GaScN2 (C2/m) was studied in PET-OMAD-S (machine-learned potential), where its atomic volume equals 10.4 Å3/atom.
Within DFT (r2SCAN), NiPd (P63/mmc) is found to have a net magnetization of 0.57 Bohr magnetons per atom.
Within PBE+D3(BJ), WSSe (R3m) (biaxially strained by +1.5% in the (0001) plane) (remark: without LO-TO splitting) is found to have a highest-frequency Γ mode without LO–TO splitting of 411 cm^-1. When WSSe (P3m1) is measured, the highest zone-centre phonon is 422 cm⁻¹ (film, 1 layer, 10 K, Raman).
CdZrO3 (R3c) was studied in optB88-vdW, where its theoretical bandgap equals 2.70 eV.